According to HSE06@PBE, a freestanding sheet of MoSeTe [#186] (3-layer slab) has a theoretical band-gap energy of 0.61 eV.
At the HSE06@PBE level, the (11-20) surface of MgCd2SeTe2 [P3m1] (4.5 Å film) shows a theoretical band-gap energy of 2.97 eV.
At the HSE06@PBE level, the (11$\bar{2}$0) face of B$_{2}$NP [#160] (film thickness 8.7 Å) shows a theoretical band-gap energy of 1.19 eV.
At the PBE+D3(BJ) level, SiGe5N8 [Pm] shows a theoretical band-gap energy of 2.26 eV.
According to PBEsol+D3(BJ), the (11$\bar{2}$0) face of GaAlO$_{3}$ [#161] (film thickness 7.3 Å) has a theoretical band-gap energy of 2.28 eV. Experiment gives GaAlO3 (alloy, R-3c) a band gap of 6.45 eV (film, XPS energy-loss onset).
At the DFT-PBE level, InAlO$_{3}$ [#161] shows a theoretical band-gap energy of 2.50 eV.
According to HSE06@PBE, KAgO$_{2}$ [#14] has a theoretical band-gap energy of 1.97 eV.
According to DFT-HSE06, CuInTe$_{2}$ [#122] has a theoretical band-gap energy of 1.01 eV. Measurements on CuInTe2 (I-42d) find a band gap of 0.95 eV (chalcopyrite, 298 K).